Simulation summary

Crystal & Space group & Case & Method & Result & measured \\
\hline
LaAuAgGe2 (lanthanum gold silver germanide) & I-4m2, #119 & Ni_{Au} center, doped with 20% nickel & DFT (r2SCAN) & a-axis lattice constant 4.382 Å; cell parameter along the c axis 10.67 Å; average distance from the impurity site to the 4 nearest atoms 2.429 Å; per-atom volume change ΔV/V_0 -1.766 % & - \\
Y3AlSe2 (yttrium aluminum selenide) & Immm, #71 & - & DFT (r2SCAN) & a-axis lattice constant 3.992 Å; b-axis lattice constant 5.873 Å; cell parameter along the c axis 12.86 Å; ρ 4.974 g cm⁻³; mean nearest-neighbour distance 2.909 Å; minimum nearest-neighbour distance 2.895 Å & - \\
Zn3Se2Te & P3m1, #156 & Bi_{Se} center (site 1 of 4), 1 out of 16 & DFT (r2SCAN) & a-axis lattice constant 4.120 Å; cell parameter along the c axis 20.41 Å; average distance from the impurity site to the 4 nearest atoms 2.652 Å; per-atom volume change ΔV/V_0 1.336 % & - \\
Ni6Cu4Sn3Bi & Cm & Ga substituting for Sn (8-fold site), 1 in 9 & DFT (r2SCAN) & a-axis lattice constant 8.340 Å; b-axis lattice constant 3.844 Å; cell parameter along the c axis 12.74 Å; average distance from the impurity site to the 8 nearest atoms 2.458 Å; per-atom volume change ΔV/V_0 -0.926 % & - \\
Hf6O (hafnium oxide) & P-31m, #162 & - & DFT (r2SCAN) & a-axis lattice constant 5.553 Å; cell parameter along the c axis 5.099 Å & - \\
Sn4SbAs2 & I-42m, #121 & - & DFT (r2SCAN) & a-axis lattice constant 5.842 Å; cell parameter along the c axis 12.54 Å & - \\
SrVO3 (strontium vanadium oxide) & P21/m, #11 & - & hybrid DFT (HSE06) & a-axis lattice constant 5.853 Å; b-axis lattice constant 3.986 Å; cell parameter along the c axis 6.952 Å; ρ 4.088 g cm⁻³; mean nearest-neighbour distance 1.911 Å; angle β between the conventional lattice vectors a and c 110.8 deg & - \\
artroeite (H2PbAlO2F3) & - & - & hybrid DFT (HSE06) & a-axis lattice constant 5.044 Å; b-axis lattice constant 6.404 Å; cell parameter along the c axis 6.849 Å; ρ 5.308 g cm⁻³; mean nearest-neighbour distance 1.479 Å; minimum nearest-neighbour distance 0.973 Å & a = 6.27, b = 6.821, c = 5.057 Å (X-ray diffraction, on the paper's own axes), density = 5.47 g/cm³ (artroeite, single crystal, X-ray cell) \\
Sr-Mg-Sn compound SrMg6Sn2 & P4/mmm, #123 & Bi_{Sn} center, 1 out of 8 & DFT (r2SCAN) & a-axis lattice constant 4.634 Å; cell parameter along the c axis 10.88 Å; average distance from the impurity site to the 5 nearest atoms 3.008 Å; per-atom volume change ΔV/V_0 0.722 % & - \\
AlB4P3As2 & R3m, #160 & Sb_{As} center (4-fold site), 1 out of 14 & hybrid DFT (HSE06) & a-axis lattice constant 3.394 Å; cell parameter along the c axis 42.45 Å; average distance from the impurity site to the 4 nearest atoms 2.204 Å; per-atom volume change ΔV/V_0 0.858 % & - \\
V-Pt compound V7Pt & I4/mmm, #139 & - & DFT (r2SCAN) & a-axis lattice constant 4.219 Å; cell parameter along the c axis 11.98 Å & - \\
Hf-Zr-Cu compound HfZr2Cu & P4/mmm, #123 & Ta_{Hf} center, 1 out of 8 & DFT (r2SCAN) & a-axis lattice constant 3.161 Å; cell parameter along the c axis 7.952 Å; average distance from the impurity site to the 12 nearest atoms 3.121 Å; per-atom volume change ΔV/V_0 -0.635 % & - \\
beta-InSe & P63/mmc, #194 & Ga_{In} center, 1 out of 16 & r2SCAN+D3(BJ) & a-axis lattice constant 4.003 Å; cell parameter along the c axis 17.00 Å; average distance from the impurity site to the 4 nearest atoms 2.524 Å; per-atom volume change ΔV/V_0 -1.097 % & - \\
La8P3NS3 & R-3m, #166 & As_{P} center, 1 out of 6 & DFT (r2SCAN) & a-axis lattice constant 8.394 Å; cell parameter along the c axis 20.37 Å; average distance from the impurity site to the 6 nearest atoms 2.992 Å; per-atom volume change ΔV/V_0 0.537 % & - \\
Pt-Ag compound PtAg & - & slab cut parallel to the (110) plane, ~8 Å thick ({100} of the parent cubic lattice) & DFT-PBEsol & a-axis lattice constant 3.923 Å; b-axis lattice constant 8.175 Å; mean nearest-neighbour distance 2.744 Å; thickness between the outermost atoms 6.098 Å & - \\
YCu3P2 (yttrium copper phosphide) & C2/m, #12 & - & DFT-PBEsol & a-axis lattice constant 14.35 Å; b-axis lattice constant 3.810 Å; cell parameter along the c axis 7.079 Å; ρ 6.557 g cm⁻³; mean nearest-neighbour distance 2.381 Å; angle β between the conventional lattice vectors a and c 116.6 deg & - \\